Calculated properties

[vdW-DF2] cubic perovskite SrCrO3 (Pm-3m): largest on-site spin moment = 1.630 μ_B [measured: SrCrO3 (tetragonal perovskite, P4/mmm): ordered moment 0.8 μB (for Cr, minority tetragonal phase)]
[DFT-PBEsol] MgAl7 (11-20) (R-3m, rhombohedral), 7.2-Å-thick slab: surface formation energy = 1.03 J m-2
[DFT-HSE06] Hf2SSe3 (P3m1): calculated maximum gap around the Fermi energy = 0.966 eV, calculated HOMO-LUMO gap = 0.966 eV [measured: Hf2SSe3 (alloy, P-3m1): band gap 1.35 eV (300 K, optical absorption edge)]
[LDA (VWN)] HfZr2AlC4 (Pmmm, orthorhombic): electronic density of states near the Fermi level (within about 0.4 eV) = 0.377 states/eV per atom
[PET-OMat-S (machine-learned potential)] Co2Sb (P4/nmm, tetragonal): min. optical phonon freq. at Γ (imag. as negative) = 92.08 cm-1
[SevenNet-l3i5 (machine-learned potential)] α-silicon nitride (P31c, trigonal), S_{N} (site 4 of 4), 1 in every 16 substituted: substitution energy E_sub = 2.74 eV
[DFT-PBEsol] alpha-tungsten disilicide (001), 3.9-Å-thick slab: work function = 4.52 eV [measured: WSi2 (I4/mmm): work function 4.7 eV (approximate mid-value of reported values)]
[PBE+D3(BJ)] AlB2N2P (Cm, monoclinic): G_VRH = 48.79 GPa, Young's modulus E in the Hill approximation = 121.4 GPa, Poisson's ratio (Voigt–Reuss–Hill average) = 0.244
[MACE-MPA-0 (machine-learned potential)] C49 hafnium disilicide (001), 5.5-Å-thick slab: surface formation energy = 1.87 J m-2
[r2SCAN+D3(BJ)] Nb3CN2 (11-20) (P-6m2, hexagonal), 7.5-Å-thick slab: work function = 4.11 eV
[DFT (LDA)] TiCoSi (Pnma, orthorhombic): electronic density of states near the Fermi level (within about 0.4 eV) = 0.810 states/eV per atom
[DFT (LDA)] gray tin (tin), Cu_{i}^×, 32-site supercell, all Δμ = 0 relative to the elemental phases (remark: doubtful: it includes the strain energy of another functional's geometry): defect formation energy = 1.24 eV
[DFT (LDA)] gadolinium nitride (001) (Fm-3m, cubic), 9.8-Å-thick slab: total magnetic moment per atom = 3.50 μB/atom
[DFT-PBE] Zr3CN2 (010) (Immm, orthorhombic), 6.9-Å-thick slab: calculated VBM–CBM gap = 0.00 eV
[DFT-r2SCAN] AlNO4 (P21), (001) surface, 7.9 Å film (remark: doubtful: it includes the strain energy of another functional's geometry): surface formation energy = -1.00 J m-2
[DFT-PBEsol] In2CTe (R3m, rhombohedral), Zn_{In} (3-fold site), dopant: Zn, 12.5%: cell parameter a = 3.869 angstrom, unit cell dimension c = 21.85 angstrom, average distance from the dopant site to its 3 nearest neighbors = 2.146 angstrom, relative change in volume per atom = -3.158 %
[DFT-PBEsol] Mg3Se2S (Cmc21, orthorhombic): ΔEf = -1.29 eV atom⁻¹
[DFT-PBEsol] CoNiGeSi (P21/m), (001) surface, 17.6 Å film: electronic density of states near the Fermi level (within about 0.2 eV) = 0.530 states/eV per atom
[DFT-PBEsol] BaSnO2 (010) (P21/c, monoclinic), 5.5-Å-thick slab: conduction band minimum below the vacuum level = 0.96 eV
[DFT-PBE] GeSi5 (11-20) (P3m1, trigonal), 5.9 Å thick hydrogen-passivated film: E_vac − E_VBM = 4.84 eV
[PET-MAD-S 1.6 (machine-learned potential)] wurtzite ZnSe (P63mc), (10-10) surface, 6.9 Å film: surface formation energy = 0.38 J m-2 [measured: ZnSe (F-43m): surface energy 0.6 J/m² ((110) face, fracture energy, fracture experiments)]
[DFT-PBEsol] Si3C5 (P-43m, cubic), Ge_{C} (next to 1 C), 1 in every 40 substituted: cell parameter a = 4.213 angstrom, mean dopant–nearest-neighbour distance = 1.921 angstrom, relative change in volume per atom = 2.523 %
[DFT-PBEsol] AlN, sheet: E_vac − E_VBM = 5.42 eV
[PBE+D3(BJ)] MoVS4 (P-6m2, hexagonal), Va_{V}^×, 24-site supercell, all Δμ = 0 relative to the elemental phases: defect formation energy = 5.36 eV
[DFT-HSE06] InGa3As2Sb2 (P3m1, trigonal), Sb_{As}^× (next to 3 Ga and 1 In), 32-atom simulation cell, +1.6% equibiaxial strain parallel to (0001): calculated HOMO-LUMO gap = 0.000 eV
[r2SCANh] Ga5PAs4 (R3m, rhombohedral): calculated maximum gap around the Fermi energy = 1.352 eV, calculated HOMO-LUMO gap = 1.352 eV [measured: GaP0.2As0.8 (alloy, F-43m): band gap 1.65 eV (300 K, direct, electroreflectance)]
[revPBE] VWN2 (Pmm2, orthorhombic), Sn_{W}, dopant: Sn, 25% (remark: doubtful: the average over energy may be far from the value at the Fermi level itself, and can even change the other way): electronic density of states near the Fermi level (within about 0.4 eV) = 0.401 states/eV per atom
[LAK] W3MoGe3Si5 (Cm, monoclinic): electronic density of states near the Fermi level (within about 0.4 eV) = 0.108 states/eV per atom
[DFT-HSE06] Y6I5Cl, two-dimensional crystal (remark: doubtful: this k-mesh is coarse for a metal): work function = 4.39 eV
[PET-OMat-S (machine-learned potential)] In3AsSb2 (Cmc21): ΔEf = 0.00 eV atom⁻¹
[DFT-PBEsol] Mo3CrN4 (P-6m2, hexagonal) (remark: doubtful): electronic density of states near the Fermi level (within about 0.2 eV) = 0.534 states/eV per atom
[PW91] wurtzite copper(I) chloride (11-20) (P63mc, hexagonal), 3.8-Å-thick slab: E_vac − E_VBM = 4.93 eV